DFT results

Task: estimate the PET-MAD-S 1.6 (machine-learned potential) result for neutral Ta on the Al site (Ta_Al) in Ta2Ir2AlSb (space group No. 43) (24-atom supercell, elemental reference states).
Answer: defect formation energy 2.85 eV

Task: estimate the DFT (PBEsol) result for the (001) surface of LiInF3 (space group P-1) (13.2 Å film).
Answer: mean distance to the nearest neighbour 1.946 Å, distance between the film's outermost nuclei 12.32 Å and shortest distance between two atoms 1.854 Å

Task: estimate the SevenNet-l3i5 (machine-learned potential) result for V3CrAl2C2 (space group No. 156).
Answer: volume 11.9 Å³/atom

Task: estimate the SOGGA result for the (10-10) MgPdGa surface (space group No. 189) (21.3 Å thin film).
Answer: work function 4.26 eV

Q: What does DFT (PBEsol) give for the (11-20) CdAl4As4Se surface (space group No. 160) (6.1 Å thin film)?
A: The electron affinity is 4.92 eV.

Task: estimate the r2SCAN+rVV10 result for the (010) surface of RhNi3Si2 (space group Pmc21) (6.9 Å film).
Answer: density of states within about 0.2 eV of the Fermi level 0.381 states/eV per atom

Q: What does DFT (r2SCAN) give for an I substitutional on Te (I_Te) in FrRb3Te2 (space group No. 115) (substituted fraction x = 1/8)?
A: The lattice constant a is 6.209 Å, the lattice constant c is 8.794 Å, the mean distance from the doped site to its 8 nearest neighbours is 3.976 Å and the change in volume per atom is 2.544 %.

Task: estimate the r2SCAN+D3(BJ) result for SnGeS2Se2 (space group No. 16).
Answer: volume 29.3 Å³/atom

Task: estimate the DFT (PBEsol) result for Pd6InSb (space group P-6m2).
Answer: bulk modulus 177 GPa

Task: estimate the PBEsol+D3(BJ) result for a 2D sheet of PbCdBr2I2 (space group No. 12) (4 ML).
Answer: hole mass (harmonic mean over directions) 0.698 m_e

Q: What does DFT (PBEsol) give for BSi2P (space group No. 122)?
A: The theoretical band gap is 0.23 eV.

Q: What does rVV10 give for a sheet of 1T-PdSe2 (space group P-3m1) (3 layers)?
A: The work function is 5.36 eV.
When PdSe2 (puckered pentagonal layered, Pbca) is measured, the work function is 4.88 eV (film, 20 layers, Kelvin probe force microscopy).